First-principles data

W3MoC4 (Imm2) by hybrid DFT (HSE06) → theoretical bandgap 0.0 eV
InAu2Sb (P-6m2), (11-20) surface, 6.5 Å film by sX-LDA → theoretical bandgap 0.0 eV
Zn5S2Te3 (I-4m2), (100) surface, 6.2 Å film by HSE12s (remark: doubtful: the cells may differ in a second way, such as a distortion that only some of them made, so their differences needn't come from the stated change) → theoretical bandgap 2.3 eV
orthorhombic SrY₂Te₄ (Cmcm), (110) slab, film thickness 8.3 Å by hybrid DFT (HSE06) → theoretical bandgap 2.4 eV
orthorhombic Sc₂InN (Cmcm) by r2SCAN+D3(BJ)-ATM → theoretical bandgap 0.0 eV
rhombohedral Fe₃Ga₂ (R3̄m), (112̄0) slab, film thickness 6.1 Å by HSE12 → theoretical bandgap 0.0 eV
tetragonal K₂HgGeSe₄ (I4̄2m), (100) slab, film thickness 11.9 Å by HISS → theoretical bandgap 2.9 eV
tetragonal CaHfNi₂ (P4/mmm), (110) slab, film thickness 6.8 Å by OFR2 → theoretical bandgap 0.0 eV
Ge2SeTe (Pmc21), sheet, 1 layer by hybrid DFT (HSE06) → theoretical bandgap 1.3 eV
tetragonal Ta₂VCr (P4/mmm) by AM05 → theoretical bandgap 0.0 eV
Ru2CuAl3 (P4/nmm), (100) surface, 10.6 Å film by HSE12s → theoretical bandgap 0.0 eV
tetragonal V₂NbTa₂C₅ (I4/mmm), (110) slab, film thickness 8.7 Å by DFT (PBEsol) → theoretical bandgap 0.0 eV
MgY2Ga2 (P4/mbm) by DFT (r2SCAN) → theoretical bandgap 0.0 eV
orthorhombic ordered Ba₀.₇₅Ca₀.₂₅Te (Cmmm) by DFT (r2SCAN) → theoretical bandgap 1.9 eV
hexagonal ordered Al₀.₁₂₅Ga₀.₈₇₅B₂ (P6/mmm) by DFT (PBEsol) → theoretical bandgap 0.0 eV
monoclinic CaMg₅InGa (C2/c) by HISS → theoretical bandgap 0.0 eV
hexagonal TaNb₃C₂N₂ (P6̄m2), (112̄0) slab, film thickness 4.5 Å by hybrid DFT (HSE06) → theoretical bandgap 0.0 eV
monoclinic Y₄SiPTeSe (P2/m) by hybrid DFT (HSE06) → theoretical bandgap 0.0 eV
tetragonal BaRuIrAs₂ (I4̄m2) by hybrid DFT (HSE06) → theoretical bandgap 0.0 eV
Ba2PtAuAl4 (Amm2) by DFT (PBEsol) → theoretical bandgap 0.0 eV
ordered Ga₀.₅Al₀.₅N, (010)-oriented film, approx. thickness 8 Å, In instead of the outermost Ga by DFT (PBEsol) → theoretical bandgap 1.5 eV
monoclinic NaSbS₂ (C2/c), (001) slab, film thickness 8.5 Å by HSEsol → theoretical bandgap 1.3 eV; vs measured: NaSbS2 (C2/c): optical gap 1.73 eV (at room temperature, by diffuse reflectance, on a powder)
monoclinic TaSe₂H (Cm) by GW (G0W0@r2SCAN) → theoretical bandgap 2.6 eV
orthorhombic CsHg₂GaSe₄ (I222), (100) slab, film thickness 13.3 Å by hybrid DFT (HSE06) → theoretical bandgap 2.7 eV